DFT results

F$_6$MnNi in R$\bar{3}$ by r2SCAN+U => magnetic moment 0.6 μB/atom [observed: saturation moment per atom 0.569 μB (LiSbF6 type, 4.2 K, magnetization vs 1/H)]
ordered Zr$_{0.75}$Ti$_{0.25}$N in R$\bar{3}$m by r2SCAN, from the optical spectrum => plasma energy of the free electrons 7.05 eV
cubic Sc2O3 in Ia-3, start: r²SCAN by GW (G0W0@r2SCAN) => calculated band gap 6.5 eV [observed: band gap 6.0 eV (approximate)]
Li10Pd2Au3 in P6/mmm by DFT-r2SCAN => calculated band gap 0.0 eV
Ag2CuTaTe4(100) surface in P-42m by DFT-r2SCAN => ionization potential 4.5 eV
KFeS$_2$ (potassium dithioferrate) in C2/c by DFT-r2SCAN => volume 25 Å³/atom [observed: volume 24.80 Å³/atom (diffraction)]
B$_3$IrW$_3$ in Cmcm by DFT-r2SCAN => bulk modulus 353 GPa
Ni$_3$PdZn$_4$ in P4/mmm by DFT-r2SCAN => resistivity at 300 K 5 μΩ cm
BiErO$_4$ in P2/c by DFT-r2SCAN (remark: 4f moments left out) => magnetic moment 0.0 μB/atom
Mo$_3$Ta in P4/mmm by DFT-r2SCAN => shear modulus 115 GPa, Young's modulus 300 GPa
chalcopyrite CuBSe2 in I-42d, (110) surface by DFT-r2SCAN => ionization potential 5.3 eV
V2Ga5 in P4/mbm by DFT-r2SCAN => formation energy -0.3 eV/atom [observed: formation enthalpy -116 kJ/mol, or -0.172 eV/atom (powder, 298 K, direct synthesis calorimetry)]
NaAsP2S6 in P1 by G0W0@r2SCAN => calculated excess of the least direct gap over the band gap by G0W0, before the exciton 0.47 eV
Nb$_2$ReRu in Fm$\bar{3}$m by DFT-r2SCAN => logarithmic mean energy of the phonons that couple 15.7 meV, London penetration depth without defects in r2SCAN 54 nm, coherence length without defects in r2SCAN 21 nm, spread of the superconducting gap over the Fermi surface in r2SCAN 40 %, product of λ and the phonons' mean square energy in r2SCAN 329 meV²
SnTe$_2$ (tin ditelluride) in P$\bar{3}$m1 by r2SCAN+rVV10, harmonic (remark: relaxed again to a c axis 15% longer than its try's) => lowest phonon among the waves that double the cell (negative if imaginary) by r2SCAN 20 cm⁻¹, highest phonon at Γ without the LO shift by r2SCAN 186 cm⁻¹, lowest optical phonon at Γ (negative if imaginary) by r2SCAN 88 cm⁻¹, mean phonon frequency by r2SCAN 96 cm⁻¹, zero-point energy by r2SCAN 17.8 meV per atom, ratio of the lowest phonon gap's upper edge to its lower (1 if there is no gap) by r2SCAN 1
Ag$_2$Ge$_2$SSb$_2$Se$_5$ in Pc by DFT-r2SCAN => calculated band gap 1.0 eV
Ag$_3$Au$_2$Ba in P6/mmm by r2SCAN, intrinsic part, bands filled at 300 K => spin Hall conductivity in r2SCAN 553 ħ/e S/cm
ordered In$_{0.8}$Ga$_{0.2}$N in I$\bar{4}$ by Meep, on r2SCAN+rVV10 with the gap of HSE06 => wire-grid extinction ratio at 193 nm 35.9 dB, wire-grid transmittance at 193 nm 25 %
Cs3Rb6Tl3Re12Te29Se in R3 by r2SCAN+rVV10 => formation energy -0.5 eV/atom
Al$_4$O$_{11}$V$_2$ in P321, temperature: 300 by r2SCAN+D4 => lattice thermal conductivity along c at 300 K by the Boltzmann equation in r2SCAN 2.03 W/(m K)
As$_2$O$_3$ (arsenic trioxide) in R3c by DFT-r2SCAN => calculated band gap 3.8 eV [observed: As2O3 (phase not stated): band gap 4.0 eV (approximate value)]
Cu$_2$GeO$_3$ in C2/m, temperature: 300 by DFT-r2SCAN => lattice thermal conductivity in its best direction at 300 K by the Boltzmann equation in r2SCAN 16.14 W/(m K), mean lattice thermal conductivity with one isotope of each element at 300 K by the Boltzmann equation in r2SCAN 11.35 W/(m K), share of the heat-carrying phonons' scattering that is by four-phonon collisions at 300 K by the Boltzmann equation in r2SCAN 14.1 %, free path beyond which half of the heat is carried at 300 K by the Boltzmann equation in r2SCAN 63.3 nm, lattice thermal conductivity along a at 300 K by the Boltzmann equation in r2SCAN 11.30 W/(m K), lattice thermal conductivity along b at 300 K by the Boltzmann equation in r2SCAN 16.04 W/(m K)
Ni$_3$O$_4$Zn in Pm$\bar{3}$m, temperature: 300 by Boltzmann equation in r2SCAN+U => mean width of the phonons, as a share of their frequency, at 300 K by the Boltzmann equation in r2SCAN+U 2.03 %, share of the lattice thermal conductivity that is tunnelling between modes at 300 K by the Boltzmann equation in r2SCAN+U 1.56 %
GeNaS$_2$ in R$\bar{3}$m by r2SCAN+rVV10 => density 3.48 g/cm³, energy above competing phases 160 meV/atom, cohesive energy 3.51 eV/atom, states at Fermi level 0.48 per eV per atom